DFT results

CuZr (space group Cm), +2% biaxial strain in the (010) plane | DFT-PBEsol (remark: doubtful) | lattice parameter c 5.492 Å | minimum first-shell coordination distance d_min of Zr 2.700 Å | longest Zr–X distance (X = first-shell neighbor) 3.374 Å
orthorhombic W₂RuIrO₈ (space group Cmm2) | DFT-PBEsol | formation energy per atom -1.53 eV atom⁻¹
orthorhombic KO₃Cl (space group Pnma), +4.5% shear strain between [001] and [100] | GLLB-SC (remark: doubtful) | average electron effective mass 3.26 mₑ
cubic MgZnIn₄O₈ (space group F4̄3m) | SevenNet-l3i5 (machine-learned potential) (remark: without LO-TO splitting) | maximum zone-center phonon frequency (no LO-TO splitting) 559 cm-1
cubic nickel (space group Fm3̄m), at 6 GPa | DFT-PBE | magnetic moment per atom 0.61 μB/atom; vs experiment: Ni (fcc, Fm-3m) at ambient pressure: saturation moment per atom = 0.6 μB
monoclinic HfTi₃Si₂Ge₂ (space group Pm), -1% uniaxial strain along [100] | PET-OMAD-S (machine-learned potential) | E_strain 1.169 meV/atom | σ (uniaxial, tension positive) -2.422 GPa
InBNP (space group P3m1), at 12 GPa | DFT-PBEsol (remark: without LO-TO splitting) | maximum zone-center phonon frequency (no LO-TO splitting) 993 cm-1
GeC (space group P3m1), -4.5% biaxial strain in the (0001) plane | SevenNet-l3i5+D3(BJ) (machine-learned potential) | E_strain 77.16 meV/atom | average in-plane stress (σxx + σyy)/2 (tensile > 0) -25.10 GPa
L12 LaPd3 (space group Pm-3m), -1% biaxial strain in the (001) plane | DFT-PBEsol | Fermi-surface average of vF 7.396 10⁵ m/s | E_strain 2.227 meV/atom | average in-plane stress (σxx + σyy)/2 (tensile > 0) -2.015 GPa
Ge3Si3N8 (space group Pm), +0.8% biaxial strain in the (001) plane | HSE06@PBE | calculated minimum direct band gap 4.881 eV
orthorhombic Sc₂GaN₃ (space group Immm), at 10 GPa | DFT-r2SCAN | volume per atom 10.4 Å^3/atom
C14 Laves phase NbFe₂ (space group P6₃/mmc), -3% biaxial strain in the (0001) plane | SevenNet-0 (machine-learned potential) | E_strain 16.75 meV/atom | average in-plane stress (σxx + σyy)/2 (tensile > 0) -7.427 GPa
tetragonal cesium monosilicide (space group I4₁/acd), +0.75% biaxial strain in the (100) plane | DFT-PBE | average electron effective mass 0.48 mₑ
monoclinic niobium dioxide (space group C2/m), -4.5% uniaxial strain along [001], other dimensions held | DFT-PBE | calculated bandgap energy 0.00 eV; vs experiment: unstrained NbO2 (I41/a): band gap = 0.88 eV
rhombohedral HgZnSSe (space group R3m), -1.2% uniaxial strain along [0001] | DFT (LDA) | E_strain 0.782 meV/atom | σ (uniaxial, tension positive) -0.912 GPa
rhombohedral Ta₂NbW₂C₅ (space group R3̄m), at 5 GPa | DFT-PBEsol | volume per atom 10.5 Å^3/atom
trigonal Cd₄Hg₂SSe₅ (space group P3m1), -1% uniaxial strain along [0001] | DFT (LDA) | volume per atom 26.7 Å^3/atom
tetragonal Pb₂CoZnSe₄ (space group P4/mmm) | DFT (LDA) (remark: doubtful) | maximum local spin moment 1.362 μ_B
trigonal bismuth monotelluride (space group P3̄m1), +1.2% biaxial strain in the (0001) plane | PET-OMAD-S+D3(BJ) (machine-learned potential) | volume per atom 31.9 Å^3/atom; vs experiment: unstrained BiTe (P-3m1): volume = 33.89 Å³/atom (diffraction)
Ba2H3NO6 (space group P-62m), +1.2% biaxial strain in the (0001) plane | DFT-PBEsol | ε⊥ (normal to the (0001) plane) -0.742 %
orthorhombic NbVO₄ (space group Cmmm), +0.75% biaxial strain in the (001) plane | DFT-PBEsol (remark: not the ground state) | maximum local spin moment 1.038 μ_B | E_strain 1.290 meV/atom | average in-plane stress (σxx + σyy)/2 (tensile > 0) 2.560 GPa
monoclinic InGaO₃ (space group Cm) | DFT-PBEsol | volume per atom 12.0 Å^3/atom; vs experiment: InGaO3 (P63/mmc): volume = 11.42 Å³/atom (diffraction)
hexagonal NaMg₁₄Nb (space group P6̄m2) | DFT-PBE | density of states N(E) averaged over approximately EF ± 0.4 eV 0.544 states/eV per atom
trigonal lanthanum lutetium oxide (space group P3m1) | DFT-PBE (remark: doubtful) | average electron effective mass 1.30 mₑ
monoclinic B₁₂GeC₂ (space group Cm), +1.2% uniaxial strain along [001] | HSE06@PBE | calculated bandgap energy 3.11 eV
cubic KLaHfTiO₆ (space group F4̄3m), at 6 GPa | DFT-PBEsol | average electron effective mass 0.58 mₑ
hexagonal ZnSnSe₂ (space group P6̄m2) | rev-vdW-DF2 | volume per atom 30.9 Å^3/atom
lead monoxide, nanosheet | DFT-PBE | lowest optical phonon frequency at Γ (imaginary shown as negative) 75.97 cm-1
rutile ruthenium(IV) oxide | PET-MAD-S 1.6 (machine-learned potential) | volume per atom 10.4 Å^3/atom; vs experiment: volume = 10.45 Å³/atom (diffraction)
trigonal Al₄TeSe₂S (space group P3), +2% biaxial strain in the (0001) plane | PBE+D3(BJ) | lattice constant a 6.647 Å | lattice parameter c 16.28 Å | volumetric mass density 3.403 g/cc | average distance from each atom to its closest neighbor 2.451 Å | minimum first-shell coordination distance d_min of S 2.312 Å | longest S–X distance (X = first-shell neighbor) 2.358 Å
NdGeSi (space group Imma), -3% biaxial strain in the (001) plane | DFT-PBE | longest Si–X distance (X = first-shell neighbor) 2.498 Å | ε⊥ (normal to the (001) plane) 4.005 %
zinc-blende ZnSe (space group F4̄3m) | PBE0@PBE | calculated bandgap energy 3.10 eV; vs experiment: band gap = 2.58 eV (298 K)